Computed values

crystal	symmetry	system	theory	remark	result	experiment
AgAl<sub>3</sub>O<sub>5</sub>	C2/m	-	r²SCAN	-	formation energy -2.7 eV/atom	-
NaFeO2	P41212	(100) surface	r²SCAN	-	ionization potential 4.4 eV	-
Fe<sub>10</sub>V<sub>9</sub>O<sub>30</sub>	P1	-	r2SCAN+U	-	bulk modulus 188 GPa	-
CuAl<sub>2</sub>O<sub>4</sub>	P4<sub>2</sub>/mcm	-	r2SCAN+U	-	largest atomic moment 0.70 μB; magnetisation 0.00 T; lead of parallel spins over the best other order -10 meV per magnetic atom	-
CrB<sub>2</sub>	R-3m	u: 5.9, double counting: fixed, bands: r2scan, kelvin: 600	r2SCAN+DMFT at 600 K with U = 5.9 eV and a fixed double counting, paramagnetic	-	paramagnet's gap by DMFT 0.0 eV; mass enhancement by DMFT 1.33	CrB2 (P6/mmm): band gap 0 eV (a metal, no gap)
BaVO<sub>3</sub>	R-3m	double counting: fixed, bands: r2scan, kelvin: 600	r2SCAN+DMFT at 600 K with a fixed double counting	-	magnetic ions' share of the states at the poorer edge of the gap by DMFT, taken as 0 if there is no gap or a wide band sets it 0.00 %	-
S	P3<sub>2</sub>21	-	r2SCAN+D4	-	bulk modulus 17 GPa	S (orthorhombic, Fddd): bulk modulus 7.7 GPa
FeNi<sub>2</sub>Ge<sub>2</sub>As	Pnma	double counting: fixed, bands: r2scan, kelvin: 600	r2SCAN+DMFT at 600 K with a fixed double counting, paramagnetic	-	paramagnet's gap by DMFT 0.0 eV; paramagnet's largest lasting local moment along one axis by DMFT 0.74 μB; largest instantaneous local moment along one axis by DMFT 1.84 μB	-
hexagonal FeInO3	P63/mmc	(10-10) surface	r2SCAN+U+rVV10	-	surface energy 1.4 J/m2	-
TaMoO<sub>4</sub>	I4<sub>1</sub>md	-	HSE06	-	mean altermagnetic splitting in HSE06 0.102 eV	-
Hf<sub>7</sub>Si	Fmmm	-	r²SCAN	-	density 12.65 g/cm³; energy above competing phases 49 meV/atom; cohesive energy 6.40 eV/atom; states at Fermi level 0.49 per eV per atom	-
Cu<sub>3</sub>AlP<sub>2</sub>	P4<sub>2</sub>/mcm	-	r2SCAN+rVV10	-	magnetic moment 0.0 μB/atom	-
La2Si2O7	Pnma	-	HSE06	-	theoretical band gap 6.8 eV	-
Na2NiTi6N9	C2/m	-	r²SCAN	-	bulk modulus 180 GPa	-
SrCuScF<sub>6</sub>	P-1	-	r²SCAN	the magnetic order is undecided	magnetic moment 0.0 μB/atom	-
PdVF<sub>5</sub>	P4<sub>2</sub>/mnm	-	r2SCAN+U	-	volume 13 Å³/atom	-
Bi<sub>4</sub>PoTe<sub>4</sub>Se	P2/m	-	rev-vdW-DF2	-	magnetic moment 0.0 μB/atom	-
Fe<sub>4</sub>Co<sub>4</sub>Si<sub>3</sub>	I-4m2	-	r²SCAN	-	bulk modulus 222 GPa	-
Cu<sub>2</sub>NiIn	C2/m	-	r²SCAN	-	formation energy -0.1 eV/atom	-
rock-salt ZrO	Fm-3m	-	r2SCAN+rVV10	-	formation energy -2.5 eV/atom	-
Mg2InO4	Cm	-	r²SCAN	-	theoretical band gap 0.0 eV	-
AuGaZrO<sub>4</sub>	C2/c	-	r2SCAN+rVV10	-	formation energy -2.3 eV/atom	-
SiSeF8	P1	-	r2SCAN+rVV10	-	formation energy -2.6 eV/atom	-
L12 VPt<sub>3</sub>	-	(211) surface plane	LDA	-	work function 5.4 eV	-
AcSbS<sub>3</sub>	P2<sub>1</sub>/c	-	r2SCAN+rVV10	-	density 5.62 g/cm³; energy above competing phases -31 meV/atom; cohesive energy 4.64 eV/atom	-
MnB4	Pnnm	-	r²SCAN	-	magnetic moment 0.0 μB/atom	-
SrSb<sub>2</sub>Te<sub>4</sub>	I4/mmm	-	r²SCAN	-	theoretical band gap 0.0 eV	-
half-Heusler ZrIrSb	-	-	the RPA on formation and cohesion (on r2SCAN's orbitals)	-	cohesive energy by the RPA 6.35 eV per atom	-
Mg<sub>4</sub>Sb<sub>3</sub>As<sub>5</sub>	Cm	-	r2SCAN+rVV10	-	formation energy -0.4 eV/atom	-
Sr<sub>2</sub>MgMn<sub>2</sub>As<sub>2</sub>O<sub>2</sub>	I4/mmm	(116) surface plane	r²SCAN	-	surface energy 1.2 J/m2	-
Ba<sub>3</sub>Sc<sub>2</sub>Ir<sub>2</sub>O<sub>12</sub>	Pn-3m	-	r²SCAN	-	largest atomic moment 1.06 μB; magnetisation 0.00 T; lead of parallel spins over the best other order -102 meV per magnetic atom	-
Ni4Pd4Cu	I4/mmm	-	r²SCAN	the magnetic order is undecided	magnetic moment 0.4 μB/atom	-